Calculated properties

Formula; Space group; Case; Method; Volume [Å³ per atom]; observed
Mg3Sc2Fe; P4/mmm; -; LDA; 19.1; -
ε-dititanium nitride; #136; -; PBEsol; 12.0; volume 12.37 Å³/atom (diffraction)
Sn2CdSe2Te; #156; -; PET-MAD-S 1.6 (machine-learned potential); 27.8; -
Al2PtMo; #123; -2% (001) biaxial strain; PET-MAD-S 1.6 (machine-learned potential); 14.4; -
Al7P4As3; #146; -; SevenNet-l3i5 (machine-learned potential); 21.8; -
Sc2TiZn3; Cmmm; -; PBEsol; 16.9; -
Hg6BeTe7; #160; -; PBEsol; 32.7; -
ZnNiSc2; #65; -; r2SCAN; 17.0; -
Al3RuTa2; #166; -; LAK; 15.6; -
Nb3Ti2CN4; #187; -; rev-vdW-DF2; 10.7; -
HfZnN2; #156; -; rMS-RPBEl; 12.2; -
RuW; #131; -; PBEsol; 14.9; -